## Se8 Sn1 W3 in Imm2
r2SCAN+rVV10 results
D(E) averaged from about 0.4 eV below to about 0.4 eV above E_F: 0.210 states/eV per atom

## Cu1 Hf1 In1 Pt1 in F-43m
DFT (LDA) results
D(E) averaged from about 0.4 eV below to about 0.4 eV above E_F: 0.368 states/eV per atom

## Ba2 Cu1 Ni3 P8 in P-4m2, under uniaxial strain of -3.6% in the [110] direction
GAM results
D(E) averaged from about 0.4 eV below to about 0.4 eV above E_F: 0.324 states/eV per atom
total energy per atom referenced to zero strain: 8.331 meV per atom
uniaxial stress (tension positive): -4.105 GPa

## C4 N5 Se3 in P-1, (001) plane strained biaxially by +1%
r2SCAN+D3(BJ) results
remark: doubtful: the average over energy may be far from the value at the Fermi level itself, and can even change the other way
D(E) averaged from about 0.4 eV below to about 0.4 eV above E_F: 0.190 states/eV per atom

## Au3 In1 Sb2 in Cmcm, under uniaxial strain of -1% in the [100] direction
SCAN results
D(E) averaged from about 0.4 eV below to about 0.4 eV above E_F: 0.345 states/eV per atom
total energy per atom referenced to zero strain: 0.340 meV per atom
uniaxial stress (tension positive): -0.428 GPa

## Ag1 Cu2 O4 in P-1, P-1 site ordering, fraction of unlike pairs = 67%
DFT (r2SCAN) results
D(E) averaged from about 0.4 eV below to about 0.4 eV above E_F: 0.420 states/eV per atom

## ScFeGe in I4/mmm, spins alternating (001) planes
PBEsol+SOC results
D(E) averaged from about 0.4 eV below to about 0.4 eV above E_F: 0.638 states/eV per atom
highest spin moment of any atom: 0.491 μ_B
magnitude of the largest atomic orbital magnetic moment: 0.022 μ_B
energy difference E − E(FM start): 5.84 meV per Fe atom
measured: ScFeGe (P-62m): ordered moment = 0.53 μB (for Fe, at 4 K, by neutron diffraction, on a single crystal)

## SnSi6C3Ge4 in Imm2
DFT (LDA) results
D(E) averaged from about 0.4 eV below to about 0.4 eV above E_F: 0.132 states/eV per atom

## Cu6 O8 Si1 in F-43m
DFT (LDA) results
D(E) averaged from about 0.4 eV below to about 0.4 eV above E_F: 0.834 states/eV per atom
highest spin moment of any atom: 0.000 μ_B

## Hf2 O8 Ti1 V1 in C222
WC results
D(E) averaged from about 0.4 eV below to about 0.4 eV above E_F: 0.279 states/eV per atom
spin polarization around the Fermi energy: 94.42 %
highest spin moment of any atom: 0.919 μ_B

## Pt3 S3 Se1 Te4 Ti1 in Cm
TM results
D(E) averaged from about 0.4 eV below to about 0.4 eV above E_F: 0.269 states/eV per atom

## CuInSe2 in Cmmm, P2/m order with 67% unlike pairs
hybrid DFT (HSE06) results
D(E) averaged from about 0.4 eV below to about 0.4 eV above E_F: 0.314 states/eV per atom

## Li2 Mg1 S6 Y3 in C2/m
DFT (r2SCAN) results
D(E) averaged from about 0.4 eV below to about 0.4 eV above E_F: 0.228 states/eV per atom
polycrystalline shear modulus in the Voigt-Reuss-Hill approximation: 40.47 GPa
E_Hill: 100.3 GPa
VRH Poisson's ratio: 0.239
polycrystalline longitudinal sound velocity: 5.841 km s⁻¹
transverse elastic wave velocity in the polycrystal: 3.420 km s⁻¹

## Ge1 Sc4 Te3 in Cmmm, ordered, space group Cmmm
DFT (r2SCAN) results
D(E) averaged from about 0.4 eV below to about 0.4 eV above E_F: 0.488 states/eV per atom

## Mo2 Nb1 O8 V1 in P2/m
r2SCAN+rVV10 results
D(E) averaged from about 0.4 eV below to about 0.4 eV above E_F: 0.568 states/eV per atom

## La4 Pd3 Rh1 in P-1, (001) plane strained biaxially by -2%
DFT-PBEsol results
D(E) averaged from about 0.4 eV below to about 0.4 eV above E_F: 0.699 states/eV per atom
total energy per atom referenced to zero strain: 5.244 meV per atom
half-trace of the in-plane stress tensor (compression negative): -1.777 GPa

## NbPdSi in Pnma, +2.4% biaxial strain in the (010) plane
DFT (r2SCAN) results
D(E) averaged from about 0.4 eV below to about 0.4 eV above E_F: 0.521 states/eV per atom
total energy per atom referenced to zero strain: 11.30 meV per atom
half-trace of the in-plane stress tensor (compression negative): 4.727 GPa

## Hg1 In4 Pd1 in Imma
DFT (r2SCAN) results
D(E) averaged from about 0.4 eV below to about 0.4 eV above E_F: 0.339 states/eV per atom
total energy with respect to the P4/mmm-ordered phase: 1.826 meV per atom

## Al8 Nb1 Ti3 in Cm, under uniaxial strain of +2% in the [010] direction
LAK results
D(E) averaged from about 0.4 eV below to about 0.4 eV above E_F: 0.388 states/eV per atom

## Sn2Ta2SSe7 in P3m1
OFR2 results
D(E) averaged from about 0.4 eV below to about 0.4 eV above E_F: 0.342 states/eV per atom

## C2 Cd1 Hf3 in P63/mmc
SCAN+rVV10 results
D(E) averaged from about 0.4 eV below to about 0.4 eV above E_F: 0.343 states/eV per atom

## ScZrP2 in R-3m
AM05 results
D(E) averaged from about 0.4 eV below to about 0.4 eV above E_F: 0.367 states/eV per atom

## Al7 Nb2 Ni2 Ta1 in Cm, +2% (100) biaxial strain, out-of-plane dimension fixed
DFT-PBEsol results
D(E) averaged from about 0.4 eV below to about 0.4 eV above E_F: 0.645 states/eV per atom
total energy per atom referenced to zero strain: 12.03 meV per atom
half-trace of the in-plane stress tensor (compression negative): 6.240 GPa

## In5AlN4Sb2 in P3m1
DFT (r2SCAN) results
D(E) averaged from about 0.4 eV below to about 0.4 eV above E_F: 0.222 states/eV per atom

## Ba2 Cd1 Cu2 Mg4 Zn1 in P4mm
v2-sregTM results
remark: doubtful
D(E) averaged from about 0.4 eV below to about 0.4 eV above E_F: 0.618 states/eV per atom

## Cd2 Cl12 K1 Rb1 Ru2 in C2
DFT-PBEsol results
D(E) averaged from about 0.4 eV below to about 0.4 eV above E_F: 0.506 states/eV per atom
spin polarization around the Fermi energy: -64.58 %
highest spin moment of any atom: 0.754 μ_B

## Pd2AuTl in P42/mmc, at 4 GPa
DFT (LDA) results
D(E) averaged from about 0.4 eV below to about 0.4 eV above E_F: 0.368 states/eV per atom

## C12H12Br4CuN2 in P-1
HSE06+D3(BJ) results
remark: doubtful: a missing or small moment may come from starting with too little spin, or none
D(E) averaged from about 0.4 eV below to about 0.4 eV above E_F: 0.071 states/eV per atom

## Hf3 N7 Nb4 in C2/m
DFT (r2SCAN) results
D(E) averaged from about 0.4 eV below to about 0.4 eV above E_F: 0.214 states/eV per atom
polycrystalline shear modulus in the Voigt-Reuss-Hill approximation: 153.5 GPa
E_Hill: 389.0 GPa
VRH Poisson's ratio: 0.267
polycrystalline longitudinal sound velocity: 6.751 km s⁻¹
transverse elastic wave velocity in the polycrystal: 3.804 km s⁻¹

## Al6 Ni1 Pt1 Ti4 in Imm2
HISS results
D(E) averaged from about 0.4 eV below to about 0.4 eV above E_F: 0.395 states/eV per atom

## C16H4I4Sb4 in P-1, P = 1.5 GPa
r2SCAN+D3(BJ) results
D(E) averaged from about 0.4 eV below to about 0.4 eV above E_F: 0.057 states/eV per atom

## Bi3 La4 Te1 in P2/c, (100) plane strained biaxially by +0.5%
HISS results
D(E) averaged from about 0.4 eV below to about 0.4 eV above E_F: 0.265 states/eV per atom
total energy per atom referenced to zero strain: 0.468 meV per atom
half-trace of the in-plane stress tensor (compression negative): 0.418 GPa